Simulation summary

GFN1-xTB (tight binding) run on Si1 Sn1 in Imm2, -1.2% biaxial strain in the (001) plane finished: energy relative to the unstrained cell = 2.005 meV/atom, mean in-plane stress, positive in tension = -0.992 GPa
r2SCAN run on Ga2LuAlO6 in R3 (remark: doubtful: it includes the strain energy of another functional's geometry) finished: formation energy = -2.74 eV per atom
PBEsol run on intermetallic W2Mo in Cmme, +3.6% biaxial strain in the (001) plane, other dimensions held finished: calculated band gap = 0.00 eV
PBEsol run on strontium hafnium titanium oxide Sr2HfTiO6 in Amm2 finished: elastic Debye temperature = 514.0 K
LDA run on gallium aluminum nitride GaAlN2 in P3m1 finished: calculated band gap = 2.67 eV
PBE run on tantalum niobium phosphide TaNbP2 in P4/mmm finished: density = 8.570 g/cm³, mean distance to the nearest neighbour = 2.531 Å, lattice constant a = 3.580 Å, lattice constant c = 5.078 Å, mean distance from the P site to its 6 nearest neighbours = 2.534 Å
PBE run on Au2AgIn in Pmm2 finished: formation energy = -0.12 eV per atom
PBEsol run on C1 Re2 Sc1 Si1 in Cmcm, on the lattice of YRe2SiC finished: mean distance to the nearest neighbour = 2.191 Å, mean distance from the Sc site to its 4 nearest neighbours = 2.703 Å
SCAN run on rutile-type TeO2 finished: calculated band gap = 0.00 eV; vs measured: TeO2 (α, P41212): optical gap 3.75 eV
PBEsol run on tin silicide SnSi7 in R3m finished: volume = 21.6 Å³ per atom
MACE-MPA-0 (machine-learned potential) run on Hf1 N1 Nb1 O3 in P21 finished: bulk modulus = 171 GPa
optB88-vdW run on C1 Ge2 Sn3 in I-4m2 finished: density of states within about 0.2 eV of the Fermi level = 0.186 states/eV per atom
PW91 run on 6H-SiC in P63mc, started as P63mc (remark: doubtful: it includes the strain energy of another functional's geometry) finished: energy relative to the R3m structure = -642.2 meV/atom
PBE run on indium scandium aluminum nitride In2ScAlN4 in Cm, on the lattice of In2GaAlN4 (remark: without LO-TO splitting) finished: highest zone-center phonon = 664 cm⁻¹
r2SCAN run on Bi2S3, sheet, on the lattice of Bi2Se3 finished: electron affinity = 5.63 eV
PBE+D3(BJ) run on Hf1 S1 Se1 in P3m1, -3.6% biaxial strain in the (0001) plane finished: volume = 21.5 Å³ per atom
r2SCAN run on S1 Se1 Zn2 in R3m (remark: doubtful: it includes the strain energy of another functional's geometry) finished: energy relative to the Cm structure = 5.84 meV/atom
WC+U run on sodium cobalt oxide NaCoO2 in Pmmn finished: largest spin moment on one atom = 2.829 μB
PBE run on niobium molybdenum vanadium sulfide NbMoV2S8 in Pmmm (remark: doubtful) finished: largest spin moment on one atom = 0.620 μB
PBEsol run on mercury bismuth bromide Hg2BiBr in R-3m, at 4 GPa finished: density of states within about 0.2 eV of the Fermi level = 0.454 states/eV per atom, mean Fermi velocity = 6.499 10⁵ m/s
PBEsol run on Al2PAs in Pmn21, +0.8% biaxial strain in the (001) plane finished: lattice constant a = 3.966 Å, lattice constant b = 6.869 Å, lattice constant c = 6.432 Å, density = 3.030 g/cm³, mean distance to the nearest neighbour = 2.401 Å, shortest distance from Al to its first shell of neighbours = 2.381 Å
r2SCAN run on sodium lithium yttrium selenide NaLiY2Se4 in Cm finished: electron effective mass = 0.47 electron masses
TPSS run on Ni4PtGe in P-6m2 finished: density of states within about 0.2 eV of the Fermi level = 1.277 states/eV per atom
PBE run on platinum nickel silicide PtNi3Si4 in Pm finished: shortest distance from Pt to its first shell of neighbours = 2.387 Å, longest distance from Pt to its first shell of neighbours = 2.798 Å
PBEsol run on Li4SrSe2I2 in P4/mmm, -2% uniaxial strain along [110] finished: mean transverse strain = 0.533 %
MACE-MPA-0 (machine-learned potential) run on intermetallic TiMoCo4 in R-3m finished: lowest optical phonon at the zone centre (negative if imaginary) = 63.11 cm⁻¹
revPBE+D3(BJ) run on magnesium lanthanum bismuth oxide MgLa2BiO6 in R-3, at 4 GPa finished: volume = 13.9 Å³ per atom
PBE run on lithium aluminum sulfide LiAlS2 in P3m1 finished: formation energy = -0.90 eV per atom
rSCAN run on Mo2 S1 Se3, two-dimensional (2D) nanosheet, -1.5% biaxial strain in its plane (remark: doubtful) finished: electron affinity = 4.15 eV
r2SCAN run on scandium gold germanide ScAuGe in P63mc finished: lattice constant a = 4.325 Å, lattice constant c = 6.916 Å, density = 9.323 g/cm³, mean distance to the nearest neighbour = 2.677 Å, shortest distance from Au to its first shell of neighbours = 2.596 Å, longest distance from Au to its first shell of neighbours = 2.839 Å; vs measured: a = 4.308 Å (Guinier powder X-ray diffraction)
PET-OMat-S+D3(BJ) (machine-learned potential) run on HfNBr, sheet, +3% biaxial strain in its plane finished: lowest optical phonon at the zone centre (negative if imaginary) = 47.69 cm⁻¹
LAK run on yttrium scandium aluminum oxide YScAl2O6 in P21/c finished: electron effective mass = 0.62 electron masses